Calculated properties

Formula  Space group  Case  Theory  Remark  Computed band-gap energy [eV]  lab value
beryllium mercury telluride BeHg₂Te₃  P3m1  -  AK13  -  0.62  -
CrB-type YSi  -  +3% biaxial strain in the (100) plane  PBEsol  -  0.00  unstrained YSi (Cmcm): band gap 0 eV (metallic, no gap)
PdPtSn2S8  P-1  +1.2% biaxial strain in the (100) plane  r2SCAN0  -  1.78  -
GeSb2Se4  R-3m  -1.5% uniaxial strain along [0001]  r2SCAN+rVV10  -  0.19  -
InAsS₄  I4̄  on the lattice of InPS4  HLE17  -  2.20  -
RbBaSrO₆Br  R3m  on the lattice of RbBaSrO6I  LDA  -  0.80  -
gallium aluminum arsenide GaAl₂As₃  I4̄m2  on the lattice of GaAl2P3  DD-PBE0  -  1.71  -
hafnium tantalum tungsten oxide HfTa₂WO₁₀  P4mm  +5.4% shear strain between [110] and [001]  PBEsol  -  1.91  -
lead indium nitride PbInN  P4/nmm  -  r2SCAN  -  0.00  -
GdGeO  C2/m  on the lattice of GdSiO  HSE06  -  1.30  -
copper niobium oxide Cu₃Nb₂O₈  P1̄  -  vdW-DF-cx  not the ground state  0.00  Cu3Nb2O8 (P-1): band gap 2.5 eV (film, 145 nm, 295 K, UV-vis absorption edge)
27R-SiC  R3m  +3% uniaxial strain along [1-100]  HSE06  -  2.69  unstrained SiC (2H, P63mc): band gap 3.3 eV (298 K, indirect, approximate)